Simulation summary

Task: estimate the PBEsol result for ordered Ge0.5Si0.5O2 (space group I-4, #82).
Answer: min. optical phonon freq. at Γ (imag. as negative) 146.1 cm^-1, average lattice thermal conductivity at 300 K 12.38 W/(m·K), phonon thermal conductivity κ_ph in the plane normal to c at 300 K 13.80 W/(m·K), κ_ph ∥ c at 300 K 9.540 W/(m·K) and average κ_L at 300 K (isotopically pure) 12.50 W/(m·K)

Q: What does PBEsol give for body-centered cubic K?
A: The unit-cell parameter a is 5.217 Å, the density is 0.914 g/cm³, the average nearest-neighbour interatomic distance is 4.518 Å, the minimum first-shell distance around K is 4.518 Å and the distance from potassium to the furthest atom in its first coordination sphere is 4.518 Å.
In the lab, it shows a = 5.321 Å (bcc, 293 K) and a density of 0.86 g/cm³ (bcc).

Task: estimate the PBE result for hcp Zr.
Answer: stiffness matrix element C13 65.86 GPa, stiffness matrix element C33 165.1 GPa, stiffness matrix element C44 25.63 GPa, VRH Poisson's ratio 0.342, polycrystalline longitudinal sound velocity 4.616 km/s and polycrystalline shear wave velocity 2.262 km/s
Measurements on it find a C13 of 65 GPa (hexagonal, single crystal, 298 K), a C33 of 164.8 GPa (hcp, single crystal, 298 K), a C44 of 32 GPa (hexagonal, single crystal, 293 K), a Poisson's ratio of 0.33 (α, hcp, polycrystal), a longitudinal speed of sound of 4650 m/s (hexagonal, 298 K) and a transverse speed of sound of 2250 m/s, or 2.25 km/s (hexagonal, 298 K).

Task: estimate the LDA result for defect chalcopyrite CdGa2Se4.
Answer: harmonic mean of the directional hole effective masses 0.247 m0

Q: What does PBEsol give for rock salt ZrN (under 10 GPa pressure) (remark: doubtful)?
A: The intrinsic resistivity at 300 K is 9.7 μΩ cm.
As measured, ZrN (NaCl type, Fm-3m) at ambient pressure has a resistivity of 13.6 μΩ cm (298 K).

Q: What does PBEsol give for O1 Zn1 ((0001) biaxial strain, ε = +1.2%)?
A: The polycrystalline longitudinal sound velocity is 5.838 km/s, the polycrystalline shear wave velocity is 2.670 km/s and the elastic-constant Debye temperature T_D is 392.1 K.
As measured, unstrained O1 Zn1 (P63mc) has a longitudinal speed of sound of 6350 m/s, or 6.35 km/s, a transverse speed of sound of 2.84 km/s (293 K) and a Debye temperature of 414 K (calorimetric, T→0 limit from published cryogenic heat capacities).

Task: estimate the GW (G0W0@LDA) result for rock salt KF ((001) biaxial strain, ε = +2%).
Answer: computed minimum direct energy gap 9.990 eV
In experiments on unstrained KF (rocksalt, Fm-3m), the band gap is 10.9 eV (80 K, direct, Γ15(3/2)-Γ1 interband threshold, optical absorption).

Q: What does PET-MAD-S 1.6 (machine-learned potential) give for Ga (space group Cmce, #64) (remark: without LO-TO splitting)?
A: The top zone-centre optical mode is 246 cm^-1.
In experiments on Ga (Cmce), the highest zone-centre phonon is 246 cm⁻¹ (Raman scattering).

Q: What does PBE give for Se1 Zn1 (under 0.5 GPa pressure)?
A: The cell volume per atom is 23.4 Å³ per atom.
When Se1 Zn1 (F-43m) at ambient pressure is measured, the volume is 22.76 Å³/atom (diffraction).

Task: estimate the HSE06@PBE result for Cd1 Te1.
Answer: computed band-gap energy 1.44 eV
Experiment gives it a band gap of 1.47 eV (zinc blende, 298 K).

Q: What does vdW-DF give for perovskite-type LaRh3B?
A: The electronic DOS in a window of about ±0.2 eV centered on the Fermi energy is 0.819 states/eV per atom.

Q: What does PBEsol give for Ba2 N1 (space group R-3m, #166) (under biaxial strain of +2.4% in the (0001) plane, other dimensions fixed)?
A: The (ρλ)_ab is 24.60 10⁻¹⁶ Ω m², the out-of-plane (c-axis) ρλ product is 98.96 10⁻¹⁶ Ω m², the strain energy is 7.380 meV atom⁻¹ and the mean in-plane normal stress in the tension-positive convention is 1.418 GPa.